When Cu3ZnO4 (Pmm2) is calculated with DFT-PBEsol, the V/N is 10.7 Å³/atom. When Ni2GeSi (P21/m) (+1.2% biaxial strain parallel to (001)) is calculated with DFT-PBEsol, the V/N is 12.6 Å³/atom. When VLaLiAs2 (Pmmm) (ferromagnetically ordered) is calculated with DFT-PBEsol, the V/N is 19.0 Å³/atom. When RhMnPr2O6 (P21/c) is calculated with PBE+U, the V/N is 12.6 Å³/atom. We ran DFT-PBEsol on Ga2InSb2As (Imm2) (remark: doubtful) and found that its V/N is 28.4 Å³/atom. We ran DFT-PBEsol on AlY2Si2 (Immm) (ε_[010] = +3%, uniaxial) and found that its V/N is 20.1 Å³/atom. Experimentally, unstrained AlY2Si2 (Immm) has a volume of 20.17 Å³/atom (diffraction). When AlGa6N7 (C2/m) is calculated with DFT-r2SCAN, the V/N is 9.2 Å³/atom. When Bi2NbO6 (Pbca) is calculated with SevenNet-l3i5 (machine-learned potential), the V/N is 14.4 Å³/atom. In experiments on it, the volume is 13.63 Å³/atom (295 K, diffraction). We ran DFT (LDA) on BaHF (F-43m) and found that its V/N is 18.9 Å³/atom. We ran MACE-MPA-0 (machine-learned potential) on monoclinic BiBaO3 (C2/m) and found that its V/N is 17.2 Å³/atom. Experiment gives BiBaO3 (C2/m) a volume of 16.42 Å³/atom (diffraction). We ran DFT-PBE on GaAlP2 (Pmn21) (-3% biaxial strain in the (001) plane) and found that its V/N is 20.4 Å³/atom. We ran PET-OMAD-S (machine-learned potential) on Sn2Ge3Si3 (Pm) and found that its V/N is 24.4 Å³/atom.